Crystal & Space group & Case & Functional & Remark & Result & experimental value \\
\hline
Ga4NPAs2 & R3m & - & DFT (PBE) & - & E_form -0.18 eV per atom & - \\
SnSi5 & P3m1 & - & DFT (PBEsol) & without LO-TO splitting & ω_max(Γ) 482 1/cm & - \\
Zn8S7Se & P3m1 & under uniaxial strain of +1% in the [0001] direction & DFT-LDA & - & total energy per atom referenced to zero strain 0.577 meV/atom; σ_uniaxial (tensile > 0) 1.320 GPa & - \\
SnCo & P6_3/mmc & - & DFT (PBE) & without LO-TO splitting & ω_max(Γ) 210 1/cm & - \\
BiNb2Ge2Sb & P4mm & -1.6% biaxial strain in the (100) plane & DFT (PBEsol) & - & electronic density of states near the Fermi level (within about 0.2 eV) 0.286 states/eV per atom; total energy per atom referenced to zero strain 7.987 meV/atom; mean in-plane stress (negative in compression) -4.050 GPa & - \\
Hg2CdSe3 & P3m1 & - & MACE-MPA-0 (machine-learned potential) & - & elastic stiffness c44 11.16 GPa; polycrystalline Poisson's ratio ν (Hill average) 0.351; longitudinal sound velocity vl (polycrystalline) 2.890 km/s; isotropic aggregate VS 1.385 km/s; Debye characteristic temperature from elastic data 147.8 K & - \\
HfS3 & - & sheet & DFT (PBEsol) & - & mean NN distance 2.327 Å; out-of-plane distance between the outermost atoms 5.821 Å; cell parameter a 3.562 Å; unit-cell edge length b 5.034 Å; mean bond length between the S site and its 4 nearest neighbours 2.570 Å & - \\
InAuO & Cmme & - & DFT (PBE) & doubtful & E_form -0.27 eV per atom & - \\
willemite-II trisilicon tetranitride & - & - & DFT (PBE) & without LO-TO splitting & ω_max(Γ) 907 1/cm & Si3N4 (P63/m): highest zone-centre phonon = 1047 cm⁻¹ (Raman) \\
aluminium nitride & F-43m & +2% biaxial strain in (111), no Poisson relaxation & PW91 & without LO-TO splitting & ω_max(Γ) 615 1/cm & AlN (F-43m): highest zone-centre phonon = 646 cm⁻¹ (film, infrared spectroscopic ellipsometry) \\
Ba2H3NO6 & P-62m & - & HSE06@PBE & - & computed lowest direct bandgap 4.488 eV & - \\
VHfN2 & P-6m2 & - & PET-MAD-S 1.6 (machine-learned potential) & - & average volume per atom 10.0 A^3/atom & - \\